Calculated properties

According to DFT (PBEsol), a two-dimensional structure of VAsBr (+2% biaxial strain in its plane) has a nearest-neighbor distance averaged over all atoms of 2.505 angstrom, a vertical height h between the lowest and highest atoms of 3.204 angstrom, a shortest As–neighbor distance in the first coordination shell of 2.469 angstrom and a distance from arsenic to the furthest atom in its first coordination sphere of 2.469 angstrom.
According to DFT-LDA, ScTaCl₈ (No. 3) (+2% biaxial strain in the (001) plane) (remark: doubtful: it includes the strain energy of another functional's geometry) has a strain energy Es of 8.765 meV atom⁻¹.
At the DFT (PBE) level, NiPd (No. 12) (remark: without LO-TO splitting) shows a highest phonon wavenumber at q = 0 (without LO–TO splitting) of 247 cm^-1.
According to LAK, TiSTe (No. 164) has a N(E) within ~0.2 eV of EF of 0.289 states/eV per atom.
At the DFT (PBE) level, SnGe₂S₃ (No. 8) shows an average distance from the S site to its first coordination shell of 2.866 angstrom.
According to PW91, TiZrO4 (R-3m) has a mean atomic volume of 10 A^3/atom.
At the PET-OMat-S (machine-learned potential) level, Ge₃SiC (No. 160) shows a heat of formation of 0.5 eV atom⁻¹.
According to DFT (PBE), hexagonal BaZrSe₃ (No. 194) has a heat of formation of -1.6 eV atom⁻¹.
At the DFT (PBE) level, LuYTa2O8 (P2) shows a conduction-band effective mass of 2.09 mₑ.
At the DFT (PBE) level, BaCaTi₂O₆ (No. 38) (+2% biaxial strain in the (001) plane, other dimensions held) shows a nearest-neighbor distance averaged over all atoms of 2.028 angstrom, a shortest Ba–neighbor distance in the first coordination shell of 2.761 angstrom and a distance from barium to the furthest atom in its first coordination sphere of 2.995 angstrom.
At the DFT (PBEsol) level, Pb₂ZrHfO₆ (No. 160) shows a heat of formation of -2.6 eV atom⁻¹.
At the PBE+D3(BJ) level, laitakarite (Bi₄Se₃) (-0.8% biaxial strain in the (0001) plane) shows a theoretical energy band gap of 0.0 eV.
According to rev-vdW-DF2, Nb2Sn2S5Se3 (Cm) has a heat of formation of -0.7 eV atom⁻¹.
At the hybrid DFT (HSE06) level, Sb2Se2Te (R3m) (remark: doubtful: the step to a band edge, which was taken from another method's bands, may not hold here) shows a theoretical energy band gap of 0.3 eV.
At the GFN1-xTB (tight binding) level, 14H-SiC (at 2.5 GPa) shows a conduction-band effective mass of 0.64 mₑ. Experiment gives SiC (phase not stated) at ambient pressure an electron mass of 0.6 m_e (mean value).
At the MACE-MPA-0 (machine-learned potential) level, Ca₃In₂As₄ (No. 58) (+3% biaxial strain in the (010) plane) shows a mean atomic volume of 28 A^3/atom.
At the DFT (PBE) level, 312 MAX phase Ti₃C₂Ge (-3% uniaxial strain along [1-100], other dimensions held) shows a N(E) within ~0.4 eV of EF of 0.305 states/eV per atom.
According to PBE+D3(BJ), InGaSSe (No. 160) (-1.6% biaxial strain in the (0001) plane) has a mean atomic volume of 25 A^3/atom.
At the rSCAN level, ScAlO3 (Cm) (remark: doubtful) shows a directionally averaged hole effective mass (harmonic mean) of 1.632 mₑ.
According to PBE+U, Li2MnNiO3 (P212121) has a magnetic moment of 0.0 Bohr magnetons per atom.
At the hybrid DFT (HSE06) level, a two-dimensional structure of CrMoO₆ (-1% biaxial strain in its plane) shows a theoretical energy band gap of 2.4 eV.
At the PET-MAD-S 1.6 (machine-learned potential) level, CuGaW₂O₈ (No. 3) (-2.4% uniaxial strain along [001]) shows a mean atomic volume of 11 A^3/atom.
According to r²SCAN+SOC, LiAuSe (No. 194) has a mean atomic volume of 20 A^3/atom.
According to revPBE, BaCuSnO₄ (No. 107) (remark: doubtful) has a N(E) within ~0.2 eV of EF of 0.200 states/eV per atom.
According to GW (G0W0 from PBE), InScN₂ (No. 156) has a theoretical Eg^dir of 2.118 eV.
At the DFT (PBEsol) level, Zr₃WRu₂Si₃ (No. 38) (+1.5% biaxial strain in the (100) plane, other dimensions held) shows a nearest-neighbor distance averaged over all atoms of 2.590 angstrom, a shortest Ru–neighbor distance in the first coordination shell of 2.436 angstrom and a distance from ruthenium to the furthest atom in its first coordination sphere of 3.053 angstrom.
According to DFT (PBEsol), a two-dimensional structure of WS₂ has a N(E) within ~0.2 eV of EF of 0.430 states/eV per atom.
At the DFT (PBEsol) level, GeSi₃ (No. 160) (remark: without LO-TO splitting) shows a highest phonon wavenumber at q = 0 (without LO–TO splitting) of 491 cm^-1. Measurements on Si0.75Ge0.25 (diamond-type random alloy, Fd-3m) find a highest zone-centre phonon of 502 cm⁻¹ (film, 300 K, Raman scattering).
At the DFT (PBEsol) level, Nd₂CuO₄ (No. 139) shows a mean atomic volume of 13 A^3/atom. Measurements on Nd2CuO4 (I4/mmm) find a volume of 13.57 Å³/atom (293 K, diffraction).
According to PBEsol+D3(BJ), Ag₂Ga₂SSe₃ (No. 156) (remark: doubtful: it includes the strain energy of another functional's geometry) has a heat of formation of 0.0 eV atom⁻¹.
According to HSEsol, PbZrO3 (Amm2) (-1.2% biaxial strain in the (001) plane) has a theoretical energy band gap of 3.6 eV.
At the DFT (PBEsol) level, PbTiO₂Te (No. 25) shows a heat of formation of -1.5 eV atom⁻¹.